Calculated properties

ThCr2B6 (Immm) by DFT (r2SCAN) -> mass density 7.83 g/cc, signed distance to the hull of all other phases (positive above) -6 meV/atom, cohesive energy of the solid 6.10 eV atom⁻¹, density of states at the Fermi level 0.29 per eV per atom
Rb4Be3P3Br (P-6m2) by r²SCAN+rVV10, at 0 K, by one route -> P_sp 0.0 μC/cm²
Mo3NiB3 (Cmcm) by r²SCAN+rVV10 -> plasma frequency maximized over polarization directions 3.97 eV, anisotropy ratio of the plasma frequency (max/min) 1.13
RhSbTe (P2_13) by optB86b-vdW -> magnetization M 0.0 μB per atom
NaMn2SbSe (P4mm) by DFT (r2SCAN) -> separation ΔE between the top valence band and the next lower band at the hole band edge 0.58 eV, minimum energy separation to the next conduction band for states near the CBM 0.26 eV, minimum VB1–VB2 splitting over states near the VBM 0.48 eV
K9Se (P-3m1) by DFT (r2SCAN) -> mass density 1.04 g/cc, signed distance to the hull of all other phases (positive above) 59 meV/atom, cohesive energy of the solid 1.35 eV atom⁻¹, density of states at the Fermi level 0.60 per eV per atom
CsVBr3 (P6_3/mmc) by r²SCAN+U+rVV10 -> m*_DOS,e 4.37 m_e, minimum energy separation to the next conduction band for states near the CBM 0.00 eV, minimum directional electron effective mass 4.31 m_e, effective electron mass m_n* in the direction of largest mass 4.50 m_e, energy of the next band above the CBM at the same k-point, relative to the CBM 0.11 eV, valence-band DOS effective mass 13.10 m_e
LaB2C4 (Cc) by a learned potential, quasi-harmonic to first order, on a structure that the potential relaxed and DFT didn't -> mean linear thermal expansivity at 300 K calculated with a machine-learned force field (MLFF) 2.7 ppm/°C, MLIP-predicted mean CLTE, 300 K to 1000 K 3.9 ppm/°C, MLIP-predicted mode-averaged Gruneisen parameter at T = 300 K 0.66, thermal pressure coefficient at 300 K from a machine-learning potential 1.08 MPa/K
Zn19Si9O36(SO4) (P1) by DFT (r2SCAN) -> magnetization M 0.0 μB per atom
tripotassium sodium disulfate (K3Na(SO4)2) (P-3m1) by DFT (r2SCAN) -> volume 14 Å³ per atom [lab value: volume = 14.59 Å³/atom (diffraction)]
HoPd5Ge (P4/mmm) by DFT (r2SCAN) -> volume 17 Å³ per atom
Pb5Re2O12 (P-1) by r²SCAN+rVV10 -> lowest zone-centre optical mode frequency 14 cm^-1, frequency of the highest optical mode at the Γ point (LO–TO splitting included) 1001 cm^-1, lowest principal value of static ε_r 14.63
Y3Al (Pm-3m) by DFT (r2SCAN) -> volume 28 Å³ per atom
V2Fe4H (P4/mmm) by DFT (r2SCAN) -> heat of formation -0.1 eV atom⁻¹
ScAl2 (P6_3/mmc) by DFT (r2SCAN) -> spectral width of the hyperbolic region 0.00 eV, C* value in CIELAB colour space 3, L* 81, CIE a* 0.00, CIELAB b* 3, smallest eigenvalue of the plasma frequency tensor 3.96 eV
MoRuGe (Pnma), element: Ge by a learned potential, harmonic, on a structure that the potential relaxed and DFT didn't -> lowest zone-center optical phonon frequency (MLIP, imaginary shown as negative) 96 cm^-1, MLIP highest zone-center phonon frequency without the non-analytical correction 309 cm^-1, lowest cell-doubling zone-boundary phonon frequency (MLIP, imaginary modes shown as negative) 61 cm^-1, MLIP minimum phonon frequency ω_min (negative if imaginary, otherwise 0) 0 cm^-1, highest phonon frequency from a machine-learned interatomic potential 314 cm^-1, ⟨ω_ph⟩ (ML potential) 187 cm^-1
KTaWO6 (Ima2) by hybrid DFT (HSE06) -> calculated E_g^dir 4.99 eV, calculated E_gap with SO coupling 4.70 eV
Ca2HfS4 (Cmmm) by r²SCAN+rVV10 -> heat of formation -2.2 eV atom⁻¹
SiOTe (Cmc2_1) by hybrid DFT (HSE06) -> calculated E_g^dir 3.10 eV
CuBe2GaSe4 (I-4) by DFT (r2SCAN) -> volume 19 Å³ per atom
K2W3O9(TeO3) (P2_1/c) by r²SCAN, harmonic -> upper-to-lower edge frequency ratio of the lowest phonon band gap (r2SCAN, 1 if no gap) 1.18, highest r2SCAN phonon frequency 984 cm^-1, lowest zone-center optical phonon frequency from r2SCAN (imaginary modes shown as negative) 37 cm^-1, mean vibration frequency of tellurium atoms with the r²SCAN meta-GGA 184 cm^-1, 1D u_rms(Te) at 298 K (r2SCAN) 0.086 angstrom, 1D u_rms(Te) at 0 K (r2SCAN) 0.0349 angstrom
CsTeSe3 (P21/c) by hybrid DFT (HSE06) -> calculated VBM–CBM gap 0.8 eV
KP2N3F2 (Fdd2), temperature: 300 by Boltzmann equation in PET-MAD, on a structure that the potential relaxed and DFT didn't -> wave-like tunneling fraction of κ_L at 300 K from the Boltzmann transport equation with a machine learning potential 17 %, relative contribution of four-phonon processes to the scattering of heat-carrying modes at 300 K, from the Boltzmann transport equation with a machine-learned potential 15 %, thermal-conductivity-weighted median phonon mean free path at 300 K from the BTE with a machine-learning interatomic potential 4.8 nm
MgS2 (Pa-3), temperature: 300, carriers: holes, doping: 19 by strained cells' stresses (r²SCAN+rVV10) -> input longitudinal modulus for the AMSET calculation 127 GPa
ScNbB4 (P6/mmm), wavelength: 633, thickness: 10 by r²SCAN, from the optical spectrum -> intraband plasma energy ħω_p 4.40 eV
calcium metaniobate (CaNb2O6) (C2/m) by PBE, of the electrons alone -> optical refractive index 2.045, optical anisotropy Δn 0.213 [lab value: CaNb2O6 (fersmite, Pbcn): refractive index = 2.19 (at 589 nm, greatest principal value, natural mineral, about 6 wt% rare-earth oxides and 2 wt% TiO2)]
InGa2Se3 (C2/c) by hybrid DFT (HSE06) -> calculated E_g^dir 1.61 eV
LuMgPdPt (F-43m) by DFT (r2SCAN) -> mass density 11.59 g/cc, signed distance to the hull of all other phases (positive above) 45 meV/atom, cohesive energy of the solid 4.96 eV atom⁻¹, density of states at the Fermi level 0.49 per eV per atom
lutetium oxyiodide (LuOI) (Cmcm) by r²SCAN, of the electrons alone -> optical anisotropy Δn 0.243, optical refractive index 1.923
YRhGa (Pnma) by DFT (r2SCAN) -> optical transmission window width above the lowest-energy plasmon 9.76 eV, spectral width of the hyperbolic region 0.00 eV, L* 78, smallest eigenvalue of the plasma frequency tensor 1.97 eV
bismuth phosphate (BiPO4) (P2_1/m) by DFT (r2SCAN) -> clamped-ion dielectric permittivity ε(∞) 3.79, lowest zone-centre optical mode frequency 51 cm^-1, frequency of the highest optical mode at the Γ point (LO–TO splitting included) 1164 cm^-1
calcium azide (Ca(N3)2) (Fddd) by r²SCAN, of the electrons alone, at long wavelengths -> optical refractive index 1.734, optical anisotropy Δn 0.389